B2 YZn, +3% uniaxial strain along [001] / DFT (PBEsol) / ρ_calc: 5.828 g/cm3 / mean distance to the closest neighbouring atom: 3.058 Å / smallest first-neighbour distance of yttrium: 3.058 Å / first-shell Y bond distance (max.): 3.058 Å / mean lateral strain ε_lat: -1.139 %
aluminum arsenide (AlAs), -2.4% uniaxial strain along [110] / DFT (PBEsol) / ρ_calc: 3.729 g/cm3 / mean distance to the closest neighbouring atom: 2.445 Å / smallest first-neighbour distance of arsenic: 2.445 Å / first-shell As bond distance (max.): 2.460 Å / mean lateral strain ε_lat: 0.610 % [lab value: unstrained AlAs (zincblende, F-43m): density = 3.76 g/cm³ (calculated from lattice parameter)]
B2 ZrOs / DFT (PBEsol) / ρ_calc: 13.65 g/cm3 / mean distance to the closest neighbouring atom: 2.812 Å / cell length a: 3.247 Å / avg. NN distance at the Os site (8 neighbors): 2.812 Å [lab value: a = 3.263 Å (diffraction)]
mercury magnesium selenide (HgMgSe2) in #160 / DFT (PBEsol) / ρ_calc: 5.771 g/cm3 / mean distance to the closest neighbouring atom: 2.598 Å / cell length a: 4.293 Å / lattice parameter c: 20.71 Å / avg. NN distance at the Mg site (4 neighbors): 2.583 Å